At the WC level, Au<sub>3</sub>La (space group Fm-3m, #225) (remark: doubtful) shows a density of states within about 0.2 eV of the Fermi level of 0.373 states/eV per atom.

According to GFN1-xTB (tight binding), TaMo<sub>3</sub>Se<sub>8</sub> (space group Imm2, #44) (ε<sub>biax</sub> = +1% in the (010) plane) has a density of states within about 0.4 eV of the Fermi level of 0.312 states/eV per atom, an energy relative to the unstrained cell of 2.013 meV/atom and a mean in-plane stress, positive in tension of 1.585 GPa.

At the GGA-PBE level, Pb3CdS2Te2 (space group P4/mmm) shows a volume of 30.0 Å³ per atom.

At the GW (G0W0@PBE) level, InGa<sub>3</sub>N<sub>4</sub> (space group P-4m2, #115) (ε<sub>biax</sub> = +2.4% in the (001) plane) shows a theoretical band gap of 1.56 eV. Experimentally, InGa3N4 (alloy, P63mc) has a band gap of 2.55 eV (film, 105 nm, 295 K, optical transmission).

At the GGA-PBE level, α-Ti (space group P63/mmc) shows a density of states within about 0.2 eV of the Fermi level of 1.097 states/eV per atom and a mean Fermi velocity of 2.726 10⁵ m/s.

At the GGA-PBE level, NbWO<sub>5</sub> (space group I4mm, #107) (at 2 GPa) shows a lattice constant a of 5.263 Å, a lattice constant c of 9.285 Å, a density of 4.607 g/cm³, a mean distance to the nearest neighbour of 1.873 Å, a shortest distance from Nb to its first shell of neighbours of 1.908 Å and a longest distance from Nb to its first shell of neighbours of 1.944 Å.

According to r²SCAN, Hf<sub>2</sub>ZrSnSe<sub>8</sub> (space group R3m, #160) has a density of states within about 0.4 eV of the Fermi level of 0.290 states/eV per atom.

At the GGA-PBEsol level, InGaCuO<sub>4</sub> (space group R3m, #160) shows a largest spin moment on one atom of 0.627 μB, a density of states at the Fermi level of 0.422 states/eV per atom and a spin polarisation near the Fermi level of -96.37 %.

According to GGA-PBE, Hg<sub>2</sub>SSe (space group R-3m, #166) has a bulk modulus of 62 GPa.

At the GGA-PBEsol level, In<sub>3</sub>Ga<sub>2</sub>AlN<sub>6</sub> (space group P3m1, #156) shows a lattice constant a of 3.340 Å, a lattice constant c of 16.44 Å, a density of 6.219 g/cm³ and a mean distance to the nearest neighbour of 1.990 Å.

At the WC level, GaAlPSb (space group I2<sub>1</sub>2<sub>1</sub>2<sub>1</sub>, #24) (remark: doubtful: it includes the strain energy of another functional's geometry) shows a formation energy of -0.25 eV per atom.

According to GGA-PBE, NaCl-type InAs has a volume of 24.0 Å³ per atom. Experimentally, InAs (F-43m) has a volume of 27.79 Å³/atom (diffraction).

At the PBE+D3(BJ) level, Sb4SeTe5 (space group R-3m) (-2.25% biaxial strain in the (001) plane) shows a lattice constant a of 4.138 Å, a lattice constant c of 60.51 Å, a density of 6.688 g/cm³, a mean distance to the nearest neighbour of 2.992 Å, a shortest distance from Te to its first shell of neighbours of 2.976 Å and a longest distance from Te to its first shell of neighbours of 3.129 Å.

According to GGA-PBE, MgZr<sub>2</sub>TiBi<sub>2</sub> (space group Immm, #71) (ε<sub>biax</sub> = +2% in the (001) plane) has a longest distance from Ti to its first shell of neighbours of 3.109 Å and a strain normal to the (001) plane of -1.328 %.

According to BLYP, Ca2ScNbO6 (space group P4/mmm) has a theoretical smallest direct gap of 1.503 eV.

At the PBE+D3(BJ) level, MoSTe (space group R3m, #160) (ε<sub>biax</sub> = +2.4% in the (0001) plane) shows a strain normal to the (0001) plane of -1.495 %.